Calculated properties

* monoclinic Ba2Ge2AsP3 [C2]: hybrid DFT (HSE06) calculated energy gap 1.07 eV
* rhombohedral NbLiO3 [R3m]: DFT (r2SCAN) calculated energy gap 3.25 eV; vs measured: NbLiO3 (R3c): optical gap 3.83 eV (optical absorption)
* Pt5NiAs [P4/mmm]: PET-OMat-S (machine-learned potential) Debye temperature Θ_D from the average sound velocity 256.4 K
* monoclinic PtZrS4 [P2/m], +1% (100) biaxial strain: MACE-MPA-0+D3(BJ) (machine-learned potential) volume per atom 20.5 Å³ per atom
* tetragonal In6ScY [P4/mmm]: WC volume per atom 23.2 Å³ per atom
* VTaGe [I4/mmm]: SCAN+rVV10 DOS within ~0.2 eV of E_F 0.760 states/eV per atom
* cubic SnIn4S4 [Pa-3]: hybrid DFT (HSE06) density 4.724 g/cm^3, average distance from each atom to its closest neighbor 2.546 Å, unit cell dimension a 12.57 Å, S-site bond length averaged over the 3 nearest neighbours 2.529 Å; vs measured: SnIn4S4 (cubic): density 4.981 g/cm³ (calculated from X-ray cell)
* triclinic C28H24N2O4S4 [P-1], under an applied pressure of 1 GPa: r2SCAN+D3(BJ) electron effective mass m* 1.87 m0
* C40 CrSi2, uniaxially strained by +0.5% along [0001]: SevenNet-l3i5 (machine-learned potential) lowest optical phonon frequency at Γ (imaginary shown as negative) 122.7 1/cm
* tetragonal Al5FeHf [P4/mmm], -3.6% biaxial strain in (110), no Poisson relaxation: rMS-RPBEl (remark: doubtful: the average over energy may be far from the value at the Fermi level itself, and can even change the other way) DOS within ~0.2 eV of E_F 0.376 states/eV per atom
* Mo2PtS6 [P-3m1], on the lattice of Zr2PtS6: DFT-LDA DOS within ~0.2 eV of E_F 0.554 states/eV per atom
* monoclinic GaAlTe2 [Cm], -1.5% (001) biaxial strain: DFT-LDA directionally averaged hole effective mass (harmonic mean) 0.295 m0
* monoclinic TaTiO4 [P2/c]: DFT (PBEsol) volume per atom 11.0 Å³ per atom
* monoclinic C [C2/m]: SCC-DFTB (tight binding) electron effective mass m* 0.85 m0; vs measured: C (diamond, Fd-3m): electron mass 0.386 m_e (single crystal, conductivity, time-resolved cyclotron resonance)
* monoclinic Sr2TeSeV4O16 [C2/m], uniaxial [100] strain of +1.5%, laterally clamped: DFT (PBEsol) electron effective mass m* 1.15 m0
* scheelite HfGeO4, +1.2% (110) biaxial strain: DFT (r2SCAN) calculated energy gap 4.83 eV